Calculated properties

Compound & Symmetry & System & Theory & Remark & Result & observed \\
\hline
Y2MoO2 & #139 & - & optB88-vdW & not the ground state; doubtful & spin polarisation near the Fermi level -60.58 % & - \\
CdZn2Te3 & Cc & - & DFT (r2SCAN) & without LO-TO splitting & top optical phonon 179 cm-1 & - \\
ordered BBr0.5I2.5 & #6 & under an applied pressure of 2 GPa & TASK & - & calculated band gap 3.39 eV & - \\
BaPb3Se4 & Cmmm & on the lattice of BaPb3S4 & DFT (r2SCAN) & - & calculated smallest direct gap 0.862 eV & - \\
2H-MoTe2 & - & +3.6% shear, axes [11-20] and [0001] & SCAN & - & calculated smallest direct gap 1.088 eV & unstrained MoTe2 (P63/mmc): smallest direct gap = 1.06 eV (spectroscopic ellipsometry) \\
FeB2 & #166 & - & PBEsol+DMFT & - & largest lasting moment of a d shell in the paramagnet 0.265 μB; largest instantaneous moment of a d shell 1.700 μB; mass enhancement of the quasiparticles 1.350 & - \\
Ga6SbAs5 & #8 & - & hybrid DFT (HSE06) & - & calculated band gap 0.70 eV & - \\
NbO2 & Pa-3 & - & DFT (r2SCAN) & - & lowest optical phonon at the zone centre (negative if imaginary) -152.5 cm⁻¹ & - \\
SrMg2F6 & #162 & - & r2SCAN+D3(BJ) & - & energy of formation -3.97 eV/atom & - \\
InGa4N2As3 & #160 & - & DFT (PBEsol) & - & bulk modulus 86 GPa & - \\
Y2Zn6Sn & #164 & - & DFT (r2SCAN) & - & density 6.828 g/cm³; mean distance to the nearest neighbour 2.686 Å; lattice constant a 5.743 Å; lattice constant c 5.864 Å; mean distance from the Sn site to its 6 nearest neighbours 2.750 Å & - \\
BaAu2Si & #59 & - & mBEEF & - & volume 24.9 Å³/atom & - \\
ZrMoC & #157 & at the lattice parameters of TiMoC & DFT (r2SCAN) & - & resistivity from phonons at 300 K (in the basal plane) 85.26 μΩ cm; resistivity from phonons at 300 K (along c) 64.61 μΩ cm; electron-phonon coupling constant λ 0.451; electrons' mean free path at 300 K 4.162 nm & - \\
Cs3AgO & #194 & - & DFT (PBEsol) & - & elastic constant C44 1.59 GPa; highest zone-centre vibration of the computed cell 311.1 cm⁻¹; Poisson's ratio (Hill average) 0.284; longitudinal speed of sound in a polycrystal 1.691 km/s; transverse speed of sound in a polycrystal 0.928 km/s; elastic Debye temperature 91.32 K & - \\
Pb2Zn2STe2Se & #6 & - & DFT (LDA) & - & mean electron mass 0.23 m_e & - \\
AgGaSe2 & P-4m2 & - & DFT (PBEsol) & - & volume 24.3 Å³/atom & AgGaSe2 (I-42d): volume = 24.26 Å³/atom (diffraction) \\
VTaC2 & #166 & at the lattice parameters of HfTaC2 & r2SCAN-L & - & density of states within about 0.2 eV of the Fermi level 0.532 states/eV per atom; mean Fermi velocity 3.838 10⁵ m/s & - \\
HfZrTi2Si4 & #6 & - & r2SCAN+SOC & - & volume 16.0 Å³/atom & - \\
Al2CO & R-3m & - & PET-OMAD-S+D3(BJ) (machine-learned potential) & - & shear modulus (Hill average) 132.5 GPa; Young's modulus (Hill average) 325.5 GPa; elastic constant C11 399.8 GPa; elastic constant C12 107.2 GPa; elastic constant C13 90.06 GPa; elastic constant C33 425.4 GPa & - \\
MoVS2Se2 & #156 & - & PBEsol+DMFT & - & largest lasting moment of a d shell in the paramagnet 0.526 μB; largest instantaneous moment of a d shell 1.846 μB; mass enhancement of the quasiparticles 1.491 & - \\
Y4AsP2Se & #10 & +1.5% equibiaxial strain in (001) & rev-vdW-DF2 & - & calculated band gap 0.00 eV & - \\
Rh4As4Te3S & #8 & - & vdW-DF-cx & - & density of states within about 0.4 eV of the Fermi level 0.175 states/eV per atom & - \\
Co2PtGa3 & #123 & - & DFT (r2SCAN) & - & calculated band gap 0.00 eV & - \\
AuSiAs & #160 & -1.5% strain applied along the [11-20] axis & hybrid DFT (HSE06) & - & calculated band gap 1.20 eV & - \\
CdHg2Zn2S5 & #160 & - & DFT (PBEsol) & - & hole mass (harmonic mean over directions) 0.186 m_e; shear modulus (Hill average) 20.77 GPa; Young's modulus (Hill average) 56.34 GPa; elastic constant C11 89.11 GPa; elastic constant C12 50.62 GPa & - \\
SrCuO2 & Cmcm & -1% biaxial strain in the (010) plane & PET-OMAD-S (machine-learned potential) & - & volume 13.8 Å³/atom & - \\
B3 BeTe & - & +1.5% strain applied along the [001] axis & hybrid DFT (HSE06) & - & calculated band gap 2.65 eV & unstrained BeTe (zinc blende, F-43m): band gap = 2.8 eV (300 K, indirect, optical reflection) \\
Mg3Sr & #225 & - & MACE-MPA-0 (machine-learned potential) & - & volume 28.2 Å³/atom & - \\
Nb2CuC MAX phase & - & - & hybrid DFT (HSE06) & - & calculated band gap 0.00 eV & - \\
Al6Ge5 & R-3c & - & evGW0@r2SCAN & - & calculated band gap 0.72 eV & - \\
Li2CaPbBr6 & #146 & - & hybrid DFT (HSE06) & - & calculated smallest direct gap 4.732 eV & - \\
ordered Ca0.5Sr1.5Zn & #99 & - & SevenNet-0 (machine-learned potential) & - & elastic constant C44 7.03 GPa; Poisson's ratio (Hill average) 0.300; longitudinal speed of sound in a polycrystal 2.901 km/s; transverse speed of sound in a polycrystal 1.550 km/s; elastic Debye temperature 155.2 K & - \\